Calculated properties

α-titanium [P63/mmc, hexagonal] / PET-OMat-S (machine-learned potential) (remark: without LO-TO splitting) / highest phonon wavenumber at q = 0 (without LO–TO splitting) 241 cm⁻¹
Ca2In [Cmcm, orthorhombic] / r²SCAN (remark: doubtful: the cell's symmetry or starting geometry may have kept it from a lower structure) / volume per atom 33.0 A^3/atom; vs expt.: Ca2In (Pnma): volume 32.53 Å³/atom (diffraction)